rev-vdW-DF2 gives CaSnCdO3 in P4mm, tetragonal a computed band gap of 0.16 eV. r2SCAN gives Pt2Ni2SiGe3 in Pm, monoclinic (ε_[001] = +1%, uniaxial) a volume of 14.6 Å³ per atom. HSE06+D3(BJ) gives cuprite-type silver oxide a computed band gap of 1.12 eV. In the lab, it shows a band gap of 1.2 eV (approximate value). PET-MAD-S 1.6 (machine-learned potential) gives In2AsP in P3m1, trigonal a volume of 27.0 Å³ per atom. PBE predicts that W3ReS8 in P-6m2 (at 4.5 GPa) has a density of states within about 0.4 eV of the Fermi level of 0.254 states/eV per atom. r2SCAN predicts that W2C in Pbcn (+1.6% uniaxial strain along [001]) has a lowest optical phonon at the zone centre (negative if imaginary) of 93.45 cm⁻¹. MACE-MPA-0 (machine-learned potential) predicts that InGa6Sb7 in Imm2, orthorhombic (ε_[010] = +1.5%, uniaxial) has an energy relative to the unstrained cell of 1.355 meV/atom and a uniaxial stress, positive in tension of 0.937 GPa. r²SCAN+rVV10 gives PbCdS2 in Cm, monoclinic (remark: doubtful: it includes the strain energy of another functional's geometry) an energy of formation of -0.58 eV per atom. SevenNet-0 (machine-learned potential) gives hcp Ag in P63/mmc a volume of 18.1 Å³ per atom. Measurements on Ag (P63/mmc) find a volume of 17.81 Å³/atom (diffraction). PBE gives MgLa2Ni2 in P4/mbm a lattice constant a of 7.589 Å and a lattice constant c of 3.932 Å. In experiments on MgLa2Ni2 (P4/mbm), a = 7.645 Å (X-ray diffraction). PBEsol gives Al5PAs4 in I-4 (-4.5% biaxial strain in the (001) plane) a lattice constant a of 8.512 Å, a lattice constant c of 5.884 Å, a density of 3.627 g/cm³, a mean distance to the nearest neighbour of 2.382 Å, a shortest distance from As to its first shell of neighbours of 2.419 Å and a longest distance from As to its first shell of neighbours of 2.425 Å. PBE gives Sn2Ge3Te5 in Cm, monoclinic (+0.8% (001) biaxial strain) a lattice constant a of 14.64 Å, a lattice constant b of 4.367 Å, a lattice constant c of 11.04 Å, a density of 5.987 g/cm³, a mean distance to the nearest neighbour of 2.932 Å and a shortest distance from Ge to its first shell of neighbours of 2.870 Å. SevenNet-0 (machine-learned potential) predicts that RuNi6Al in P4/mmm has a volume of 11.4 Å³ per atom. SevenNet-0 (machine-learned potential) predicts that HfZr2Nb2O10 in R-3m has a volume of 11.0 Å³ per atom. PBE gives Hf2Ru5N7 in C2/m, monoclinic (remark: doubtful) an energy of formation of -0.01 eV per atom. PBEsol predicts that GaAlN2 in P3m1, trigonal (P3m1 site ordering, fraction of unlike pairs = 17%) has a density of 4.742 g/cm³, a mean distance to the nearest neighbour of 1.912 Å, a lattice constant a of 3.147 Å and a lattice constant c of 15.27 Å. LDA predicts that L12 MnNi3 in Pm-3m (-0.75% biaxial strain in the (001) plane) has a net moment of 1.22 μB per atom. Measurements on unstrained MnNi3 (Cu3Au type, Pm-3m) find a saturation moment per atom of 1.1 μB (0 K, ordered state). revPBE predicts that yttrium orthoaluminate in R-3c, rhombohedral has a computed band gap of 5.15 eV. LDA predicts that Cs2InBiCl6 in P4/mmm, tetragonal (+3% shear deformation between [110] and [001]) (remark: doubtful) has a density of states within about 0.2 eV of the Fermi level of 0.163 states/eV per atom. r²SCAN+SOC predicts that LaIn2N3 in P-3m1 (P3m1 order with 33% unlike pairs) has a volume of 14.4 Å³ per atom. PBEsol predicts that stannite copper manganese tin sulfide (+1.5% (001) biaxial strain) has a density of states within about 0.2 eV of the Fermi level of 0.166 states/eV per atom, a spin polarisation near the Fermi level of 26.01 %, a largest spin moment on one atom of 3.793 μB, an energy relative to the unstrained cell of 2.141 meV/atom and a mean in-plane stress, positive in tension of 1.163 GPa. As measured, unstrained Cu2MnSnS4 (I-42m) has an ordered moment of 4.28 μB (single crystal, for Mn, 2 K, single-crystal neutron diffraction). HSE06@PBE gives a freestanding sheet of thallium(I) oxide a computed band gap of 1.47 eV. LDA predicts that a freestanding sheet of CuSbBr4 has an electron affinity of 4.53 eV. r2SCAN gives Al4P2AsSb in P-42m, tetragonal a lowest optical phonon at the zone centre (negative if imaginary) of 97.43 cm⁻¹. PET-OMat-S (machine-learned potential) predicts that AgCd in P4/mmm (remark: doubtful: it relaxed to a cell whose proportions differ from the given one's by over 8%) has a volume of 19.5 Å³ per atom. In experiments on AgCd (Pm-3m), the volume is 18.46 Å³/atom (diffraction). PET-OMat-S (machine-learned potential) gives Fe2Co2Pd3 in I4mm, tetragonal a volume of 13.2 Å³ per atom. HSE06@PBE gives ilmenite cadmium metastannate a computed band gap of 2.68 eV. Measurements on it find a band gap of 3.07 eV (ilmenite). PBEsol gives In5Sc3N8 in Cmm2 (+1.5% biaxial strain in the (010) plane, other dimensions held) (remark: doubtful) an energy relative to the unstrained cell of 6.158 meV/atom. r2SCAN predicts that PbGe3SSe3 in R3m has a mean electron mass of 0.29 electron masses. PBE gives Fe6Sn4C in P6_3/mmc, hexagonal a net moment of 0.00 μB per atom. PBEsol predicts that a freestanding sheet of VSn2PtS8 has a density of states within about 0.2 eV of the Fermi level of 0.256 states/eV per atom, a spin polarisation near the Fermi level of 99.58 % and a largest spin moment on one atom of 1.165 μB. PBE0 gives Zn7SSe6 in Imm2, orthorhombic a computed smallest direct gap of 3.181 eV.